Calculations on CaF2-type platinum dialuminide (+2% biaxial (001) strain at constant perpendicular cell length) with DFT (PBE) yield a lowest optical phonon frequency at Γ (imaginary shown as negative) of 207.7 1/cm.

With DFT (LDA), we obtain for ZrTiS2Se2 [Pm] (+1.2% biaxial strain in the (100) plane) (remark: doubtful) an electronic DOS in a window of about ±0.2 eV centered on the Fermi energy of 0.131 states/eV per atom.

Calculations on Ga5InSb6 [P3m1, No. 156] with PET-MAD-S 1.6 (machine-learned potential) yield a cell volume per atom of 29.9 Å^3/atom.

Calculations on epsilon-iron with DFT (PBEsol) yield a density of 9.450 g/cm³, a mean nearest-neighbour (NN) spacing of 2.378 Å, an a-axis length of 2.429 Å, a unit cell dimension c of 3.840 Å and a minimum nearest-neighbour distance for Fe of 2.378 Å. When Fe (bc cubic, Im-3m) is measured, the density is 7.86 g/cm³ (293 K).

Calculations on ZrNbCN [P4mm, No. 99] (+1.5% [001] uniaxial strain) with DFT (PBE) yield a cell volume per atom of 11.9 Å^3/atom.

Calculations on cubic PbHfO3 [Pm-3m] with PET-OMAD-S (machine-learned potential) yield a cell volume per atom of 13.9 Å^3/atom. Measurements on PbHfO3 (Pbam) find a volume of 14.12 Å³/atom (diffraction).

With DFT (PBEsol), we obtain for In2GaAs3 [I-4m2, No. 119] a density of 5.509 g/cm³, a mean nearest-neighbour (NN) spacing of 2.555 Å, an a-axis length of 4.201 Å, a unit cell dimension c of 17.90 Å and an avg. NN distance at the As site (4 neighbors) of 2.578 Å.

Calculations on InGa2Al3N6 [Cm, No. 8] with PBE0@PBE yield a calculated bandgap energy of 3.79 eV.